Calculated properties

## Be11CAs6 (R3, no. 146)
r2SCAN+rVV10 results
energy of formation: -0.12 eV per atom

## VSCl (P-3m1)
r2SCAN+rVV10 results
energy of formation: -1.38 eV per atom

## ScSF (P4/nmm, no. 129), no spin
PBE results
energy of formation: -2.69 eV per atom

## ordered NbSe1.5S0.5 (P3m1, no. 156)
r2SCAN+D4 results
energy of formation: -1.07 eV per atom

## Li14Al2Si3 (R3m)
PBE results
energy of formation: -0.22 eV per atom

## LaIrH5 (Immm, no. 71)
r2SCAN results
energy of formation: -0.60 eV per atom

## VOF (P21/c, no. 14)
PBE results
energy of formation: -2.54 eV per atom

## UVB4 (Pbam)
r2SCAN results
energy of formation: -0.69 eV per atom

## SiHF3 (R3m)
rev-vdW-DF2 results
energy of formation: -2.40 eV per atom

## Na2FeO3 (Cmc21, no. 36)
r2SCAN+U results
energy of formation: -1.58 eV per atom

## GdHg3In4 (I4/mmm, no. 139)
r2SCAN results
energy of formation: -0.21 eV per atom

## BaYAgTe3 (Cmcm)
optB86b-vdW results
energy of formation: -1.30 eV per atom

## Ni2Pd4As3 (Amm2, no. 38)
r2SCAN results
energy of formation: -0.32 eV per atom

## NaLi2Bi (Fm-3m)
r2SCAN results
energy of formation: -0.60 eV per atom

## Ba2LuNbO6 (I4/m, no. 87)
HSE06 results
energy of formation: -3.21 eV per atom

## hexagonal PuH3 (P63/mmc)
r2SCAN results
energy of formation: -0.59 eV per atom
observed: PuH3 (phase not stated): formation enthalpy = -33 kcal/mol (298 K)

## Li4SbS2I3 (P21, no. 4)
r2SCAN+D4 results
energy of formation: -1.11 eV per atom

## NiH2F4 (Fdd2, no. 43)
HSE06 results
energy of formation: -1.98 eV per atom

## NaGa2H7 (C2/c, no. 15)
r2SCAN results
energy of formation: -0.04 eV per atom

## TiS (P63/mmc)
r2SCAN results
energy of formation: -1.59 eV per atom
observed: formation enthalpy = -1.398 eV/atom (thermochemical tables of Kubaschewski et al.)

## NbMnBe (P-62m, no. 189)
r2SCAN results
energy of formation: -0.16 eV per atom

## Na2ZrBr6 (P21/c, no. 14)
r2SCAN results
energy of formation: -1.71 eV per atom

## Sn3Br2Cl4 (Pnma, no. 62)
optB86b-vdW results
energy of formation: -1.08 eV per atom

## NaCuTiS3 (Pnma, no. 62)
r2SCAN results
energy of formation: -1.24 eV per atom